First-principles data

Ag3Zn12Al (space group P4/mmm) / r²SCAN / volume: 14.8 Å^3/atom
Fr₂LiMoBr₆ (space group Fm3̄m) / r2SCAN+U+rVV10 / volume: 31.4 Å^3/atom
CaPd₂In₂ (space group P4/nmm) / r²SCAN / volume: 22.6 Å^3/atom
Y₃Ni₈Ag (space group R3m) / r²SCAN / volume: 14.5 Å^3/atom
CrP2O6 (space group C2/c) / r2SCAN+U / volume: 15.0 Å^3/atom
Zr₂NbAl₂ (space group P4/mbm) / r²SCAN / volume: 19.6 Å^3/atom
Li₂NiO₃ (space group C2/m) / r2SCAN+U / volume: 7.9 Å^3/atom
Mn₂ZrAl (space group Fm3̄m) / r²SCAN / volume: 16.1 Å^3/atom
Na3Li3MgCl8 (space group R-3m) / r²SCAN / volume: 20.5 Å^3/atom
La₂RhAu₃Ga₄ (space group P4̄m2) / r²SCAN / volume: 20.3 Å^3/atom
Zr₂Nb₄Au₃C₃ (space group C2/c) / r²SCAN / volume: 15.6 Å^3/atom
ordered Hf₀.₅Zr₀.₅Al (space group P4/mmm) / r²SCAN / volume: 18.9 Å^3/atom
SrAgGe₃ (space group I4mm) / r²SCAN / volume: 22.0 Å^3/atom
C₁₈H₂₀O₂ (space group P1̄) / r2SCAN+rVV10 / volume: 8.4 Å^3/atom
C7H10N2O2 (space group P-1) / r2SCAN+rVV10 / volume: 8.8 Å^3/atom [measured: volume 8.66 Å³/atom (150 K, diffraction)]
Ir₇Al (space group Fm3̄m) / r²SCAN / volume: 14.1 Å^3/atom
GeP (space group R3m) / r2SCAN+rVV10 / volume: 21.9 Å^3/atom [measured: GeP (C2/m): volume 20.75 Å³/atom (90 K, diffraction)]
MnPt₆Ge (space group P4/mmm) / r²SCAN / volume: 15.1 Å^3/atom
Cs₂NaInP₂ (space group Ibam) / r2SCAN+rVV10 / volume: 30.6 Å^3/atom
YPt₂Si₂ (space group I4/mmm) / r²SCAN / volume: 17.1 Å^3/atom
Na₂Cu₂PuTe₄ (space group C2/m) / r2SCAN+rVV10 / volume: 26.8 Å^3/atom
hexagonal UPt₃ / r²SCAN / volume: 17.8 Å^3/atom [measured: volume 17.62 Å³/atom (diffraction)]
HgMnIO₆ (space group C2) / r²SCAN / volume: 12.7 Å^3/atom
C7H14ClN10NdO6 (space group P-1) / r2SCAN+rVV10 / volume: 9.6 Å^3/atom
Li₃SrFeN₃ (space group R3̄) / r²SCAN / volume: 11.6 Å^3/atom
ordered Na₀.₅Li₀.₅AgCl₃ (space group C2/c) / r2SCAN+rVV10 / volume: 23.8 Å^3/atom
K₂ZnPu₃O₁₂ (space group P1̄) / r²SCAN / volume: 17.3 Å^3/atom
RbTiF4 (space group Cmcm) / r2SCAN+U / volume: 17.0 Å^3/atom
GaSn₃ (space group Cmcm) / r²SCAN / volume: 26.5 Å^3/atom
C₁₅H₁₀ClN₃O₅ (space group P1̄) / r2SCAN+rVV10 / volume: 10.1 Å^3/atom
AmMg₂H₆ (space group P4/mmm) / r²SCAN / volume: 12.1 Å^3/atom
VAl₁₃ (space group C2/m) / r²SCAN / volume: 16.0 Å^3/atom